Formula  Symmetry  Case  measured  Functional  Remark  E$_{vac}$ − E$_{CBM}$ [eV]
4H-stannic sulfide  -  freestanding sheet, 5 layers  SnS2 (P-3m1): electron affinity 4.24 eV  rSCAN  doubtful  5.44
GeSb$_{2}$Se$_{2}$Te$_{2}$  -  freestanding sheet  -  revTPSS  doubtful  4.12
Cs$_{2}$GeCl$_{6}$ (caesium hexachlorogermanate)  Fm-3m, no. 225  (111) surface, 11.8 Å film  -  DFT (PBEsol)  -  4.25
MgCdS$_{2}$ (11-20)  P3m1, no. 156  8.2 Å film  -  DFT (PBE)  -  3.87
Sc$_{3}$InAlN$_{5}$ (110)  I4mm, no. 107  8.9 Å film  -  DFT (PBE)  -  2.96
zinc-blende SiGe  F-43m  (110) surface, 15.7 Å film, hydrogen-capped  -  PBE0@PBE  -  3.03
β-gallium sesquioxide (100)  -  6.0 Å film  electron affinity 4 eV (single crystal, (100) face, photoemission spectroscopy)  DFT (PBEsol)  -  4.87
In2Ga2AlAs5  Imm2  (100) surface, 6.2 Å film  -  DFT (PBE)  -  4.65
Mg2Zn2S3Se  P3m1  (11-20) surface, 9.8 Å film  -  DFT (r2SCAN)  -  3.08
α-quartz silicon(IV) oxide (0001)  P3$_{2}$21, no. 154  7.4 Å film  SiO2 (amorphous): electron affinity 0.9 eV (298 K)  DFT (PBE)  -  4.91
beta-Ge3N4  P63/m  (0001) surface, 7.7 Å film  -  hybrid DFT (HSE06)  -  4.79
GeSc2SeTe3  Imm2  (010) surface, 5.8 Å film  -  DFT (r2SCAN)  -  4.12
NbMoReS$_{6}$  Cm, no. 8  freestanding sheet, 1 layer  -  PBE0  -  4.13
chalcopyrite silver thioaluminate (110)  I-42d, no. 122  4.0 Å film  -  hybrid DFT (HSE06)  -  3.23
ZnSiS$_{3}$ (010)  Cc, no. 9  5.6 Å film  -  HSE06@PBE  -  4.36
wurtzite zinc telluride (11-20)  P6$_{3}$mc, no. 186  12.8 Å film  ZnTe (F-43m): electron affinity 3.5 eV (approximate value)  DFT (PBEsol)  -  3.37
GaAlN$_{2}$ (11-20)  R3m, no. 160  6.3 Å film  -  DFT (PBEsol)  -  3.78
In$_{2}$GaAlN$_{4}$ (010)  Cm, no. 8  8.4 Å film  -  AM05  -  4.34
CsRbCl$_{2}$ (10-10)  P-3m1, no. 164  12.0 Å film  -  HSE06@PBE  -  1.48
Pb3Cd2Se5  C2/m  (010) surface, 6.0 Å film  -  DFT (r2SCAN)  -  3.38
r-BN  R3m  sheet, 3 layers  BN (cubic, F-43m): electron affinity -0.3 eV  HSE06@PBE  doubtful  0.84
α-cristobalite-like carbon dioxide (100)  -  6.0 Å film  -  DFT (r2SCAN)  -  3.39
LiH (lithium hydride)  Fm-3m, no. 225  (110) surface, 12.6 Å film  -  DFT (PBEsol)  -  1.50
GaAlO3  R-3  (10-11) surface, 16.1 Å film  -  HSE06@PBE  -  3.84